Simulation summary

DFT (PBE) predicts that SrCa5 (C2/m) has a V/N of 44.1 Å³/atom.
PET-MAD-S 1.6+D3(BJ) (machine-learned potential) gives In3PAsSb (P3m1) a bulk elastic modulus of 55 GPa.
DFT (PBEsol) predicts that the (010) surface plane of HfSnO4 (Cmmm) (13.8 Å thick layer) has a calculated minimum direct band gap of 1.714 eV.
DFT (PBE) predicts that PtNiSi2 (Pmn21) has a D(E) averaged from about 0.2 eV below to about 0.2 eV above EF of 0.299 states/eV per atom.
DFT (PBEsol) predicts that LiVF3 (R3c) has a heat of formation of -2.60 eV/atom.
DFT (PBE) gives an In-for-Ge substitution (site 3 of 3) in Ge3Si3N8 (Pm) (on 1 of 6 sublattice sites) a calculated width of the largest electronic gap close to EF of 2.652 eV and a calculated highest occupied to lowest unoccupied eigenvalue gap of 0.000 eV.
DFT (r2SCAN) predicts that the (0001) surface plane of C40 tantalum disilicide (8.7 Å thick layer) has a calculated VBM–CBM gap of 0.00 eV. As measured, bulk TaSi2 (P6422) has a band gap of 0 eV (a metal, no gap).
rev-vdW-DF2 predicts that an atomically thin sheet of copper(II) telluride has a WF of 4.70 eV.
DFT (r2SCAN) predicts that the (10-10) surface plane of zirconium monosulfide (P6_3/mmc) (8.7 Å thick layer) has a calculated VBM–CBM gap of 0.00 eV. Experimentally, bulk ZrS (NaCl type, Fm-3m) has a band gap of 0 eV (a metal, no gap).
PET-OMat-S (machine-learned potential) gives Bi substituting for W in TaWMoN3 (R3) (under +0.75% of biaxial strain in the (0001) plane, 1 in 4) a substitution energy E_sub of 4.66 eV.
DFT (PBEsol) predicts that a Si-for-Al substitution (site 3 of 4) in Ti2WAl9 (P4/mmm) (on 1 of 18 sublattice sites) has a substitution energy E_sub of 0.29 eV.
r2SCAN+D3(BJ) predicts that a Hg-for-Ga substitution in In3GaSe3S (P3m1) (on 1 of 4 sublattice sites) (remark: doubtful: the moment doesn't fit the electron count, so bands are partly filled on this k-mesh) has a net magnetic moment of the simulation cell (spin only) of 0.556 Bohr magnetons and a maximum site-projected spin moment of 0.036 Bohr magnetons.
DFT (PBE) gives the (001) surface of rock-salt SnSe (Fm-3m) (9.1 Å film) a mean nearest-neighbour (NN) spacing of 2.925 Å, a distance between the top and bottom atomic planes of the slab of 5.892 Å and a min. internuclear distance of 2.904 Å.
WC gives the (10-10) surface of wurtzite AlAs (P63mc) (10.4 Å film) (remark: doubtful: it includes the strain energy of another functional's geometry) an E_surf of 0.70 J m⁻².
DFT (PBE) predicts that the (110) surface plane of aluminum antimonide (F-43m) (13.2 Å thick layer) has an E_surf of 0.55 J m⁻².
PBE+D3(BJ) gives CuSnO2 (P4mm) a V/N of 15.6 Å³/atom.
HSE06@PBE gives the (001) surface of ZnSiO3 (C2/m) (11.0 Å film) a calculated minimum direct band gap of 4.796 eV.
DFT (PBEsol) predicts that a Sn-for-Al substitution in CuPt-ordered GaAlAs2 (on 1 of 7 sublattice sites) has a length of lattice vector a of 4.041 Å, a lattice parameter c of 19.79 Å, an average nearest-neighbor distance at the 4-coordinate dopant site of 2.632 Å and a ΔV/V (per-atom volumes) of 2.464 %.
DFT (PBEsol) predicts that cubic perovskite yttrium orthoaluminate has a calculated VBM–CBM gap of 2.77 eV.
DFT (PBEsol) predicts that the (110) surface plane of cubic gallium antimonide (4.4 Å thick layer) (remark: doubtful: it includes the strain energy of another functional's geometry) has an E_surf of 0.48 J m⁻².
DFT (r2SCAN) gives neutral Sc on the Lu site in LuScNi2Sb2 (R3m) (24-atom supercell, elemental reference states) an E_form of -0.08 eV.
DFT (PBEsol) gives wurtzite aluminium phosphide a V/N of 20.5 Å³/atom.
HSE06@PBE gives willemite-II Si3N4 (I-43d) a calculated VBM–CBM gap of 5.56 eV. In the lab, Si3N4 (amorphous) shows a band gap of 5.0 eV (stoichiometric).
SCAN gives an In-for-Sn substitution in SrSnS3 (Pnma) (x_In = 25%) (remark: doubtful) a calculated width of the largest electronic gap close to EF of 0.541 eV.
DFT (PBEsol) gives the (001) surface plane of rutile hafnium dioxide (6.4 Å thick layer) an electron affinity χ of 2.25 eV. As measured, HfO2 (phase not stated) has an electron affinity of 2.7 eV.
DFT (PBEsol) gives a neutral Al vacancy (site 1 of 2) in Al4In7GaN12 (P3m1) (24-atom cell, from the pure elements) an E_form of 8.22 eV.
DFT (PBE) gives a neutral Ru-on-Ni antisite in RuNiAl2 (P4/mmm) (32-atom cell, from the pure elements) an E_form of 0.21 eV.
DFT (PBEsol) gives a (001) surface slab of potassium iodide (ca. 11 Å thick, outermost potassium exchanged for sodium) an electron affinity χ of 2.80 eV.
DFT (PBE) predicts that SiGeN2O (P21) has a bulk elastic modulus of 98 GPa.
PET-MAD-S 1.6 (machine-learned potential) gives In2AlAsN2 (Cm) a bulk elastic modulus of 110 GPa.
DFT (r2SCAN) gives AlInGaAs3 (Cc) a hole effective mass (harmonic mean over directions) of 0.156 m₀.
DFT (PBE) predicts that a Fe-for-Pd substitution in LiPd2Cu (Fm-3m) (on 1 of 16 sublattice sites) has a length of lattice vector a of 6.000 Å, an average nearest-neighbor distance at the 8-coordinate dopant site of 2.621 Å and a ΔV/V (per-atom volumes) of -0.469 %.